Compound  Space group  System  measured  Theory  Remark  Result
V6W5Mo  C2/m, monoclinic  -  -  r²SCAN  -  unit-cell parameter a 7.489 Å; cell parameter along the b axis 13.02 Å; c 4.326 Å
CdPtRh2O6  Cmmm  N substituting for O (2-fold site), 1 in 24  -  r²SCAN  -  unit-cell parameter a 7.158 Å; cell parameter along the b axis 10.30 Å; c 3.099 Å; mean dopant-site bond length (CN = 2) 1.812 Å; volumetric strain based on volume per atom 0.043 %
Sn2Ge7Si3  Cm, monoclinic  -  -  r²SCAN  -  unit-cell parameter a 15.14 Å; cell parameter along the b axis 4.056 Å; c 9.717 Å
Cr2TeO6  P42/mnm  -  a = 4.546, c = 9.014 Å (diffraction)  HSE06  -  unit-cell parameter a 4.542 Å; c 9.019 Å; volumetric mass density 5.846 g/cm3; mean nearest-neighbor separation 1.931 Å; minimum atomic pair distance r_min 1.916 Å
body-centered cubic gold  -  substitutional Sc atom, site fraction 1/32  -  r²SCAN  -  unit-cell parameter a 3.282 Å; mean dopant-site bond length (CN = 8) 2.853 Å; volumetric strain based on volume per atom 0.384 %
Sr3MgN  R-3m, rhombohedral  N-site F, site fraction 1/7  -  r²SCAN  -  unit-cell parameter a 7.607 Å; c 9.317 Å; mean dopant-site bond length (CN = 6) 2.864 Å; volumetric strain based on volume per atom 1.036 %
CsFeS2O8  P-3  N substituting for O (2-fold site), 4.17% N  -  r²SCAN  not the ground state  unit-cell parameter a 4.938 Å; c 8.757 Å; avg. dopant–NN distance 1.570 Å; volumetric strain based on volume per atom 0.232 %
Nb3Mn7FeIn  P3m1  -  -  r²SCAN  -  unit-cell parameter a 4.744 Å; c 7.950 Å
Zn7Se5Te2  R3m  Cl substituting for Se (site 2 of 5), 1 in 15  -  r²SCAN  -  unit-cell parameter a 4.124 Å; c 70.29 Å; mean dopant-site bond length (CN = 4) 2.630 Å; volumetric strain based on volume per atom 1.190 %
BaAgVTe3  P21/m, monoclinic  -  -  r²SCAN  -  unit-cell parameter a 8.478 Å; cell parameter along the b axis 4.393 Å; c 10.02 Å; volumetric mass density 6.327 g/cm3; mean nearest-neighbor separation 2.905 Å; β (conventional cell) 107.3 degrees
EuCu3Mn4O12  Im-3, cubic  Mn-site Cr, site fraction 1/8  -  PBEsol  not the ground state  unit-cell parameter a 7.190 Å; mean dopant-site bond length (CN = 6) 1.919 Å; volumetric strain based on volume per atom 0.156 %
Ba3Au4Al4  I-42m  -  -  PBEsol  -  unit-cell parameter a 8.144 Å; c 8.112 Å
BeCu2GeSe4  I-42m  As substituting for Se, 1 in 16  -  r²SCAN  -  unit-cell parameter a 5.366 Å; c 11.26 Å; mean dopant-site bond length (CN = 4) 2.322 Å; volumetric strain based on volume per atom -0.159 %
Gd2NCl3  Pbcn  -  a = 13.017 Å (Guinier X-ray powder diffraction, on the paper's own axes)  PBEsol  -  unit-cell parameter a 12.96 Å; cell parameter along the b axis 6.642 Å; c 6.065 Å
Heusler TiCo2Al  Fm-3m, cubic  Ti-site Zr, site fraction 1/8  -  PBEsol  -  unit-cell parameter a 5.793 Å; mean dopant-site bond length (CN = 8) 2.565 Å; volumetric strain based on volume per atom 1.631 %
YScPt4Al2  P-6m2, hexagonal  Al-site Ge, site fraction 1/8  -  r²SCAN  -  unit-cell parameter a 4.277 Å; c 8.993 Å; mean dopant-site bond length (CN = 6) 2.596 Å; volumetric strain based on volume per atom 0.063 %